Computed values

## La2Cu2ZnSn in Pc
PBEsol results
atomic volume: 22 Å3/atom

## wurtzite GaN in P6₃mc, No. 186
r²SCAN results
atomic volume: 11 Å3/atom
measured: volume = 11.52 Å³/atom (diffraction)

## CuSbSe₂ in R3m, No. 160
LDA results
atomic volume: 25 Å3/atom

## barium calcium hafnium oxide BaCaHf₂O₆ in P4/mmm, No. 123
PBEsol results
remark: doubtful
atomic volume: 14 Å3/atom

## WO3 in P4/nmm
PET-OMat-S (machine-learned potential) results
remark: doubtful
atomic volume: 14 Å3/atom
measured: volume = 13.83 Å³/atom (diffraction)

## sodium lithium fluoride Na₄LiF₅ in I4/mmm, No. 139, biaxial ε∥ = +2%, (001) plane
r²SCAN results
atomic volume: 12 Å3/atom

## NZP-type CaTi₄P₆O₂₄
PBEsol results
atomic volume: 13 Å3/atom

## anatase TiO₂, biaxial ε∥ = +3%, (100) plane
PBEsol results
atomic volume: 12 Å3/atom
measured: unstrained TiO2 (I41/amd): volume = 11.36 Å³/atom (diffraction)